According to HSE06@PBE, the SnGeSi4(010) surface [Imm2] (film thickness: 8.0 Å, termination: H) has an electron affinity (EA) of 3.30 eV.
At the PBE level, the anatase TiO2(110) surface [I41/amd] (4.0 Å slab) shows an electron affinity (EA) of 4.17 eV. Experimentally, TiO2 (anatase, I41/amd) has an electron affinity of 3.9 eV.
At the optB88-vdW level, a sheet of Sb2S3 [R-3m] (1 layer) shows an electron affinity (EA) of 5.57 eV.
At the PBE level, the Ga2AlP2As(11-20) surface [P3m1] (9.8 Å slab) shows an electron affinity (EA) of 4.36 eV.
At the PBEsol level, the ordered Ge0.25Si0.75O2(001) surface [Immm] (9.1 Å slab) shows an electron affinity (EA) of 5.29 eV.
According to PBE, the (001) surface of rock-salt ScN [Fm-3m] (13.5 Å film) has an electron affinity (EA) of 3.55 eV.
At the r2SCAN+rVV10 level, the Te5Se(100) surface [C2] (11.8 Å slab) shows an electron affinity (EA) of 4.59 eV.
At the PBEsol level, the ordered GeS0.5Te0.5(010) surface [Cm] (6.0 Å slab) shows an electron affinity (EA) of 4.23 eV.
According to PBE, the ordered Ge0.5Si0.5O2(001) surface [C2] (6.3 Å slab) has an electron affinity (EA) of 5.19 eV.
According to PBE, the wurtzite ZnO(10-10) surface [P63mc] (11.4 Å slab) has an electron affinity (EA) of 4.92 eV. Experiment gives it an electron affinity of 4.6 eV ((10-10) face).
According to r2SCAN, the (0001) surface of geikielite (MgTiO3) [R-3] (9.2 Å slab) has an electron affinity (EA) of 1.93 eV.
At the PBEsol level, the CoP2(010) surface [P21/c] (11.1 Å slab) shows an electron affinity (EA) of 4.89 eV.
According to PBEsol, the Al3AsSb2(010) surface [Imm2] (6.3 Å slab) has an electron affinity (EA) of 5.05 eV.
According to LDA, the NaAg2SbS4(100) surface [I-42m] (6.1 Å slab) has an electron affinity (EA) of 4.07 eV.
At the r2SCAN+D3(BJ) level, the InAlPSb(11-20) surface [P3m1] (6.4 Å slab) shows an electron affinity (EA) of 4.61 eV.
According to r2SCAN+rVV10, a freestanding sheet of ordered In0.5Ga0.5S [P-3m1] (N = 3 layers) (remark: doubtful) has an electron affinity (EA) of 4.14 eV.
According to PBE0@PBE, a neutral missing O atom in a sheet of H2CdO2 (35 atoms per supercell) (remark: doubtful) has an electron affinity (EA) of 1.15 eV.
At the WC level, the TiSiO4(100) surface [Cmmm] (9.4 Å slab) shows an electron affinity (EA) of 6.82 eV.
According to r2SCAN, a freestanding sheet of Al4In2Te3Se3 (remark: doubtful) has an electron affinity (EA) of 3.58 eV.
According to HSE06@PBE, the rock-salt CsCl(001) surface (6.9 Å slab) has an electron affinity (EA) of 0.89 eV.
According to LDA, the zinc-blende GaAs(110) surface (12.2 Å slab) has an electron affinity (EA) of 4.32 eV. Experimentally, it has an electron affinity of 4.07 eV (single crystal, (110) face, photoelectric threshold minus gap).
According to PBEsol, the InScAl2O6(010) surface [P21/c] (5.1 Å slab) has an electron affinity (EA) of 4.15 eV.
At the PBEsol level, the rock-salt SnSe(001) surface (9.0 Å slab) shows an electron affinity (EA) of 3.97 eV. In the lab, SnSe (orthorhombic (GeS-type, Pnma)) shows an electron affinity of 4.03 eV ((100) face, photoemission plus optical absorption).
At the r2SCAN level, the Ga4AlPAs4(100) surface [Imm2] (6.0 Å slab) shows an electron affinity (EA) of 4.83 eV.